First-principles data

r²SCAN+D3(BJ) gives Se3Cl2 [No. 14] ([100] axis strained uniaxially by +2.4%) a strain energy of 0.782 meV per atom and an axial stress under uniaxial loading (tensile positive) of 0.477 GPa.
LDA predicts that Pb2SSe [No. 15] (remark: doubtful: the gap is so narrow that the bands may be crossed or inverted) has a calculated bandgap of 0.06 eV. In the lab, PbS0.5Se0.5 (alloy, Fm-3m) shows a band gap of 0.33 eV (300 K).
PBEsol gives MoWO6 [No. 123] ((001) biaxial strain, ε = +0.5%) a strain energy of 1.470 meV per atom and a mean in-plane stress σ∥ (positive = tensile) of 3.294 GPa.
PET-OMat-S+D3(BJ) (machine-learned potential) gives wurtzite indium monoarsenide [No. 186] ((0001) biaxial strain, ε = -3%) an average volume per atom of 27.4 Å³ per atom. Experimentally, unstrained InAs (F-43m) has a volume of 27.79 Å³/atom (diffraction).
LDA predicts that B2 ZrCu has an average volume per atom of 16.3 Å³ per atom.
PBEsol predicts that PrSc3B4O12 [R32] has a maximum local spin moment of 1.896 Bohr magnetons.
PBE predicts that Al2PBi [No. 160] ((11-20) biaxial strain, ε = +1.5%) has an out-of-plane strain ε⊥ for the (11-20) orientation of -0.909 %.
PBE gives KYHf2O6 [Amm2] a hole eff. mass (directional harmonic avg.) of 1.652 mₑ.
PBEsol predicts that CdSiN2 [No. 156] has an average volume per atom of 12.1 Å³ per atom.
PBE gives MgZnO2 [No. 12] a lowest zone-center optical phonon frequency (negative if imaginary) of 129.2 cm⁻¹ and a direction-averaged optical dielectric constant of 4.193.
PBEsol predicts that CdSiO3 [C2/m] has an effective mass of electrons of 0.28 mₑ.
PBEsol predicts that CaAg2O2 [I41/amd] has an effective mass of electrons of 0.98 mₑ.
r2SCAN predicts that TaW2Mo2C5 [P3m1] (P3m1 order with 17% unlike pairs) has an average volume per atom of 10.6 Å³ per atom.
PBEsol gives SrGa2As2 [No. 14] ((001) biaxial strain, ε = -2%) a strain energy of 3.494 meV per atom and a mean in-plane stress σ∥ (positive = tensile) of -1.116 GPa.
r2SCAN gives Mn3GaN (manganese gallium nitride) [No. 221] a magnetization M of 1.69 μB/atom.
LAK gives HfMoSi4 [No. 67] a calculated bandgap of 0.00 eV.
r²SCAN+rVV10 predicts that Ga2SeS [P3m1] (-4.5% biaxial strain in the (0001) plane) has an effective mass of electrons of 0.46 mₑ.
PBE gives a sheet of Ga2TeSe (in-plane εxx = εyy = +1%) (remark: doubtful) an electron affinity (EA) of 4.48 eV.
GFN1-xTB (tight binding) predicts that zinc-blende AlAs [F-43m] (-3% uniaxial strain along [111]) has a strain energy of 5.817 meV per atom and an axial stress under uniaxial loading (tensile positive) of -2.822 GPa.
PBE predicts that a sheet of In6TeS2Se3 (+2.4% biaxial strain in its plane) has a strain energy of 7.613 meV per atom and a mean in-plane 2D stress (positive = tensile) of 1.373 N/m.
HSE06 predicts that cubic SrHfO3 [Pm-3m] has a calculated bandgap of 5.31 eV. Measurements on it find a band gap of 6.1 eV (cubic perovskite).
r2SCAN gives Pt2Ni2GeSi3 [No. 6] ((001) biaxial strain, ε = -0.8%) a DOS within ~0.2 eV of EF of 0.229 states/eV per atom.
AM05 predicts that a sheet of VSe2 (vanadium(IV) selenide) (remark: doubtful) has a magnetization M of 0.14 μB/atom.
r2SCAN gives geversite (platinum diantimonide) ((001) biaxial strain, ε = +1%) a crystallographic density Dx of 10.44 g/cm3, an avg. NN distance rNN of 2.701 Å, a shortest Pt nearest-neighbour distance of 2.701 Å, a maximum first-shell bond length around platinum of 2.716 Å and an out-of-plane strain ε⊥ for the (001) orientation of -0.440 %. As measured, unstrained PtSb2 (geversite, Pa-3) has a density of 10.97 g/cm³ (X-ray density).